Simulation summary

We ran WC on the (100) surface of MgZn2O3 (Cmc21) (14.6 Å film) and found that its electron affinity χ is 4.54 eV.
We ran DFT (PBEsol) on Fe$_{2}$Ni$_{2}$B$_{3}$ (C2/c) (remark: doubtful: the average over energy may be far from the value at the Fermi level itself, and can even change the other way) and found that its electronic DOS in a window of about ±0.4 eV centered on the Fermi energy is 0.734 states/eV per atom.
When the Ir$_{Pt}$ defect in Ti$_{2}$Pt$_{2}$SiGe (P$\bar{4}$m2) (1 in 8) is calculated with r²SCAN+rVV10 (remark: doubtful: the moment doesn't fit the electron count, so bands are partly filled on this k-mesh), the total spin magnetic moment of the cell is 0.777 μ_B and the maximum local spin moment is 0.096 μ_B.
We ran GFN1-xTB (tight binding) on ordered AlAs$_{0.25}$P$_{0.75}$ (Pm$\bar{3}$m) and found that its volume is 17.0 Å³/atom.
When Zn substituting for Al (site 2 of 2) in Sc2InAl2N5 (R3m) (1 in 8) is calculated with MACE-MPA-0 (machine-learned potential), the substitution energy E$_{sub}$ is 2.88 eV.
When a sheet of ZrSn$_{2}$S$_{6}$ is calculated with r2SCAN meta-GGA, the unit-cell edge length a is 3.671 angstrom, the b is 19.21 angstrom and the out-of-plane distance between the outermost atoms is 2.942 angstrom.
We ran DFT-LDA on CaBrCl(110) surface (P2/m) (14.2 Å film) and found that its ionisation energy is 6.91 eV.
We ran DFT (PBEsol) on Li$_{2}$HfO$_{3}$(100) surface (C2/m) (9.3 Å film) and found that its calculated band gap is 4.04 eV.
Measurements on Ti (P63/mmc) find a volume of 17.64 Å³/atom (diffraction). When α-Ti (P63/mmc) is calculated with PET-OMat-S (machine-learned potential), the volume is 17.3 Å³/atom.
In the lab, TiFe2 (P63/mmc) shows an ordered moment of 1.4 μB (for Fe, the largest, on the 6h site, at 4 K). When C14 Laves phase TiFe$_{2}$ (P6$_{3}$/mmc) is calculated with r2SCAN meta-GGA (remark: doubtful), the electronic DOS in a window of about ±0.4 eV centered on the Fermi energy is 0.717 states/eV per atom, the spin polarization near the Fermi level is -11.12 % and the maximum local spin moment is 2.068 μ_B.
We ran DFT (PBE) on the (11-20) surface of NiFe (P-6m2) (5.0 Å film) and found that its nearest-neighbor distance averaged over all atoms is 2.426 angstrom, its slab thickness between the outermost nuclei is 3.665 angstrom and its minimum distance between any two atoms is 2.419 angstrom.
When CrB-type NiB(100) surface (7.2 Å film) is calculated with DFT (PBEsol), the E$_{vac}$ − E$_{F}$ is 5.14 eV.
We ran PET-OMAD-S (machine-learned potential) on Be$_{9}$Mg$_{2}$Ga (P$\bar{6}$2m) and found that its E$_{f}$ is 0.33 eV atom⁻¹.
When ScGaTa$_{2}$O$_{8}$ (Cm) is calculated with revPBE, the calculated band gap is 3.54 eV.
We ran DFT (PBEsol) on B2 CuPd (Pm$\bar{3}$m) (remark: doubtful) and found that its electronic DOS in a window of about ±0.4 eV centered on the Fermi energy is 0.656 states/eV per atom.
We ran DFT (PBEsol) on W$_{3}$GeSi$_{5}$(010) surface (Cm) (6.8 Å film) and found that its electronic DOS in a window of about ±0.2 eV centered on the Fermi energy is 0.697 states/eV per atom.